First-principles data

Formula & Symmetry & Case & experiment & Method & Remark & Result \\
\hline
RbY(TeO$_3$)$_2$ & Pnma & based on the r2SCAN crystal structure & - & DD-RSH-CAM with spin-orbit coupling & - & calculated energy band gap 5.76 eV \\
GdRh & Pm-3m & - & volume 20.27 Å³/atom (diffraction) & RPBE & - & mean atomic volume 21.4 Å3/atom \\
rock-salt LiCl & - & - & zone-centre TO phonon 191 cm⁻¹ (infrared reflectivity oscillator fit) & r²SCANh & - & long-wavelength transverse optical (TO) phonon frequency 192 cm^-1 \\
BiVO2(SeO3)2 & P21/c & - & - & PBE+D3 & - & a-axis lattice constant 6.818 angstrom; lattice constant b 7.179 angstrom; lattice parameter c 27.314 angstrom; angle between the a and c axes 90.10 deg \\
TiCoSn & F-43m & - & a = 6.009 Å (diffraction) & PBE0 & - & a-axis lattice constant 5.995 angstrom \\
NaInO$_2$ & R-3m & - & - & BLYP & - & formation energy -1.67 eV/atom \\
Pb$_4$(BO$_3$)$_2$(SO$_4$) & P2$_1$/c & based on the r2SCAN crystal structure & band gap 4.03 eV (monoclinic) & CAM-B3LYP & - & calculated energy band gap 7.11 eV \\
half-Heusler MnNiSb & - & - & Debye temperature 312 K (bulk value, inelastic neutron scattering) & HSE06+D3 & - & Debye temperature 344 K \\
TbPO4 & I41/amd & - & - & r2SCAN & the highest of several in any direction & LO phonon frequency at Γ 1179 cm^-1 \\
cubic SrF$_2$ & Fm-3m & based on the r2SCAN crystal structure & - & HSE06 with spin-orbit coupling & - & calculated energy band gap 9.02 eV \\
beta-Na$_2$S$_2$ & - & based on the r2SCAN crystal structure & formation enthalpy -398 kJ/mol (powder, 298.15 K, experimental value quoted from the National Bureau of Standards tables) & RPA & - & formation energy -1.08 eV/atom \\
Sr$_2$CaWO$_6$ & P2$_1$/c & - & a = 5.77, b = 5.854 Å (powder X-ray diffraction, on the paper's own axes) & vdW-DF2 & - & a-axis lattice constant 5.876 angstrom; lattice constant b 6.000 angstrom; lattice parameter c 10.226 angstrom; angle between the a and c axes 125.18 deg \\